Simulation summary

r²SCAN gives V3Fe5CuGe [R3m] a formation enthalpy of -0.01 eV atom⁻¹.
r²SCAN predicts that the (321) face of cubic NH4Ga4F12 [I-43m, No. 217] (remark: perhaps lowered by a distortion) has a surface energy of 0.09 J/m2.
r2SCAN+U predicts that NiNb2O6 [P21/c] (remark: without LO-TO splitting) has a highest phonon wavenumber at q = 0 (without LO–TO splitting) of 864 cm-1. As measured, NiNb2O6 (columbite, orthorhombic, Pbcn) has a highest zone-centre phonon of 882 cm⁻¹ (powder, 300 K, micro-Raman).
r²SCAN predicts that La3Si6N11 [P4bm] has a mean linear thermal expansion coefficient at 300 K within the full quasi-harmonic approximation (r2SCAN) of 3.2 10⁻⁶/K and a r²SCAN fraction of the positive part of CTE(300 K) compensated by modes with γ_i < 0 of 3 %.
r²SCAN predicts that rhombohedral silver indium sulfide [R-3m, No. 166] has an optical dielectric constant of 9.45, a frequency of the lowest-lying optical mode of 62 cm-1, a frequency of the highest optical mode at the Γ point (LO–TO splitting included) of 280 cm-1, a highest principal index of refraction of 3.08 and an average Born effective charge of In of 3.80 e.
r²SCAN gives Ca4InO5 [I4/m] a lowest principal plasma energy of 0.62 eV, a principal plasma energy ratio ħω_p,mid/ħω_p,max of 0.16, a solar absorption efficiency of a flat surface of 74 %, a T_vis (daylight, 10 nm thick film) of 97 %, a LSPR quality factor −ε′/ε″ (λ = 633 nm) of 0.00 and a R at 633 nm of 11 %.
r2SCAN+rVV10 gives orthorhombic ordered Mg0.5Zn0.5SiP2 [P2221, No. 17] a shear modulus of 46 GPa and a Young's modulus (Y) of 118 GPa.
r2SCAN+rVV10 predicts that the (001) face of monoclinic YHf3S6 [C2/m, No. 12] has a vacuum work function of 2.22 eV.
PBEsol predicts that monoclinic Ra4Pt5Cd [C2/m, No. 12] has a bulk elastic modulus of 67 GPa.
r²SCAN predicts that monoclinic lanthanum tantalate [P21/c, No. 14] has a crystallographic density D_x of 7.78 g/cc, an E_compound − E_competing phases of -56 meV/atom and a cohesive energy per atom of 7.37 eV atom⁻¹.
r2SCAN+rVV10 predicts that orthorhombic SrCuScTe3 [Cmcm, No. 63] has a crystallographic density D_x of 5.83 g/cc, an E_compound − E_competing phases of -7 meV/atom and a cohesive energy per atom of 4.27 eV atom⁻¹.
r²SCAN predicts that Sc3S4 [C2/m] has a lowest principal plasma energy of 2.83 eV, a principal plasma energy ratio ħω_p,mid/ħω_p,max of 0.83, a solar absorption efficiency of a flat surface of 68 %, a LSPR quality factor −ε′/ε″ (λ = 1064 nm) of 1.03, a R at 1064 nm of 62 % and a difference in %R between polarizations (λ = 1064 nm) of 19 points.